Calculated properties

trigonal WSTe (P-3m1) | PBE+D3(BJ) | density 9.246 g/cm³ | mean distance to the nearest neighbour 2.520 Å | lattice constant a 3.316 Å | lattice constant c 12.95 Å | mean distance from the W site to its 6 nearest neighbours 2.568 Å
rhombohedral In₄NAs₃ (R3m), (10-10) biaxial strain, ε = -1.2% | LDA | density of states within about 0.2 eV of the Fermi level 0.097 states/eV per atom | energy relative to the unstrained cell 2.360 meV/atom | mean in-plane stress, positive in tension -1.328 GPa
rhombohedral AlGaCO (R3m), at 5 GPa | MACE-MPA-0 (machine-learned potential) (remark: without LO-TO splitting) | highest zone-center phonon 695 cm⁻¹
hexagonal Sr₂Ag₂AsSb (P-6m2) | PBEsol (remark: doubtful) | density of states within about 0.2 eV of the Fermi level 0.030 states/eV per atom
α-zirconium | LDA | density of states within about 0.2 eV of the Fermi level 1.032 states/eV per atom | mean Fermi velocity 3.462 10⁵ m/s
orthorhombic zirconium hafnium oxide Zr₃HfO₈ (Pmm2), +3% axial strain in the [001] direction | RPBE | hole mass (harmonic mean over directions) 1.302 m_e
monoclinic molybdenum rhenium selenide MoReSe₄ (Cm), fixed MoReTe₄ cell | optB88-vdW (remark: doubtful: it relaxed to a cell whose proportions differ from the given one's by over 8%) | density of states within about 0.2 eV of the Fermi level 0.435 states/eV per atom
YScInN3 (P3m1), +3% biaxial strain in the (0001) plane | PBE | lowest optical phonon at the zone centre (negative if imaginary) 90.97 cm⁻¹ | mean electronic relative permittivity 9.652
cubic Laves phase ZrCr₂ | MACE-MPA-0 (machine-learned potential) | volume 15.4 Å³ per atom; vs measured: volume = 15.65 Å³/atom (diffraction)
rhombohedral Mg₂SnGeO₆ (R3), (0001) biaxial strain, ε = +1% | MACE-MPA-0 (machine-learned potential) | volume 11.1 Å³ per atom
rhombohedral tantalum molybdenum sulfide TaMoS₄ (R3m) | PBE+D3(BJ) | density 6.299 g/cm³ | mean distance to the nearest neighbour 2.432 Å | lattice constant a 3.230 Å | lattice constant c 35.47 Å | mean distance from the Ta site to its 6 nearest neighbours 2.450 Å
silver bismuth chloride AgBiCl₄, sheet, +1% uniaxial strain along the shortest lattice vector | HSE06@PBE | computed band gap 3.08 eV
MnNiZnSn (P4mm) | PBE | formation energy 0.04 eV per atom
rock-salt chromium(III) nitride | PET-OMat-S (machine-learned potential) (remark: not the ground state) | volume 8.8 Å³ per atom; vs measured: volume = 8.92 Å³/atom (diffraction)
triclinic Zn₄Te₂SSe (P1) | PET-OMat-S (machine-learned potential) | transverse speed of sound in a polycrystal 2.193 km/s | elastic Debye temperature 247.2 K
cubic intermetallic ScRuGa₂ (Fm-3m) | PBEsol | formation energy -0.57 eV per atom
orthorhombic InB₇P₈ (Pmm2) | r2SCAN+D3(BJ) | longest distance from B to its first shell of neighbours 1.946 Å
LiSbO2 (Pmma), +1% biaxial strain in the (001) plane | HSE06@PBE | computed smallest direct gap 3.088 eV
hexagonal titanium monoaluminide (TiAl) (P-6m2), (11-20) biaxial strain, ε = -0.8% | PBE (remark: without LO-TO splitting) | highest zone-center phonon 343 cm⁻¹
orthorhombic Tl₆SiGeF₁₄ (Cmmm), (100) biaxial strain, ε = +2.4% | PBEsol | energy relative to the unstrained cell 2.716 meV/atom | mean in-plane stress, positive in tension 1.294 GPa
trigonal Mo₂SeTe₃ (P3m1), at 1 GPa | GLLB-SC | computed smallest direct gap 1.102 eV
platinum (Pt) | RPBE | bulk modulus 232 GPa; vs measured: bulk modulus = 278.3 GPa (298 K, isothermal)
α-LiH₂N | r²SCAN | lowest optical phonon at the zone centre (negative if imaginary) 119.9 cm⁻¹ | mean electronic relative permittivity 2.599 | long-wavelength refractive index (mean over directions) 1.612 | birefringence (extraordinary less ordinary index) 0.013
wurtzite CdSe (P63mc), +1% uniaxial strain along [0001] | PBEsol | volume 28.4 Å³ per atom; vs measured: unstrained CdSe (P63mc): volume = 28.05 Å³/atom (diffraction)